First-principles data

crystal  symmetry  theory  remark  result  experiment
LaSiBO$_5$ stillwellite  P3$_1$  HSE06  -  calculated least direct gap 7.24 eV; calculated band gap with spin-orbit coupling 7.23 eV; density 4.65 g/cm³; energy above competing phases -23 meV/atom  -
trigonal Bi$_4$CdSe$_7$  P$\bar{3}$m1  HSE06  -  calculated least direct gap 0.89 eV  -
tetragonal Zn$_2$SiTe$_4$  I$\bar{4}$  HSE06  -  calculated least direct gap 1.78 eV; calculated band gap with spin-orbit coupling 1.40 eV  -
orthorhombic Cs$_2$TeS$_2$  Cmc2$_1$  r²SCAN+rVV10  -  calculated least direct gap 1.51 eV  -
monoclinic Cu$_2$TcBr$_6$  P2$_1$/c  HSE06  -  calculated least direct gap 1.58 eV  -
orthorhombic ZnInAsSe  Pmn2$_1$  HSE06  -  calculated least direct gap 1.00 eV; density 5.36 g/cm³; energy above competing phases 33 meV/atom  -
tetragonal DyBi$_2$O$_4$Br  P4/mmm  HSE06  4f levels left out  calculated least direct gap 2.79 eV  -
GdNbO4  C2/c  HSE06  -  calculated least direct gap 5.37 eV; calculated band gap with spin-orbit coupling 5.24 eV  optical gap = 4.93 eV (from a fit that allows for excitons, at an unstated temperature, by diffuse reflectance, on a powder), band gap = 4.93 eV (monoclinic fergusonite, powder, UV-vis diffuse reflectance)
SrAgP  P63/mmc  HSE06  -  calculated least direct gap 0.89 eV  -
hexagonal Ca$_3$AgHf$_3$F$_{20}$  P6$_3$/m  r²SCAN0  -  calculated least direct gap 4.31 eV; density 4.69 g/cm³; energy above competing phases 12 meV/atom  -
rhombohedral MoTe$_2$  R3m  HSE06+D3  -  calculated least direct gap 1.66 eV; density 8.43 g/cm³; energy above competing phases 8 meV/atom  MoTe2 (hexagonal, P63/mmc): density = 7.78 g/cm³ (powder, theoretical density from lattice constants); MoTe2 (P63/mmc): smallest direct gap = 1.03 eV (room-temperature photoluminescence)
LiZn2F5  Cmcm  HSE06  -  calculated least direct gap 6.92 eV  -
monoclinic Zn(N$_3$)$_2$  C2  HSE06  -  calculated least direct gap 5.30 eV; density 2.36 g/cm³; energy above competing phases 483 meV/atom  -
AuCrSe2  R3m  HSE06  -  calculated least direct gap 1.53 eV; calculated band gap with spin-orbit coupling 0.77 eV  -
Ho3ScO6  R-3  HSE06  4f levels left out  calculated least direct gap 6.09 eV; calculated band gap with spin-orbit coupling 6.07 eV  -
orthorhombic Ag$_2$SiS$_3$  Cmc2$_1$  HSE06  -  calculated least direct gap 2.85 eV; density 4.34 g/cm³; energy above competing phases 9 meV/atom  Ag2SiS3 (monoclinic, P21/c): density = 4.3988 g/cm³ (calculated from X-ray cell)
monoclinic Cu$_2$CoSiO$_5$  C2/m  r²SCAN+U  -  calculated least direct gap 0.61 eV  -
rhombohedral Sb$_2$Se$_3$  -  HSE06  -  calculated least direct gap 0.38 eV  Sb2Se3 (phase not stated): smallest direct gap = 1.17 eV (polycrystal, stoichiometric)
Ba(IO3)2  C2/c  HSE06  -  calculated least direct gap 5.12 eV  -
tetragonal LiZn$_2$InS$_4$  I$\bar{4}$2m  HSE06  -  calculated least direct gap 3.27 eV; calculated band gap with spin-orbit coupling 3.24 eV  -
Al2SbAs  I-42d  HSE06+D3  -  calculated least direct gap 1.77 eV; calculated band gap with spin-orbit coupling 1.62 eV; density 4.17 g/cm³; energy above competing phases 17 meV/atom  -
trigonal InSiS$_3$  P$\bar{3}$1m  HSE06  -  calculated least direct gap 2.91 eV; calculated band gap with spin-orbit coupling 2.23 eV  -
rhombohedral Tb$_7$RhBr$_{12}$  R$\bar{3}$  HSE06  4f levels left out  calculated least direct gap 0.81 eV  -
xenotime-type ScAsO$_4$  -  HSE06  -  calculated least direct gap 5.99 eV  -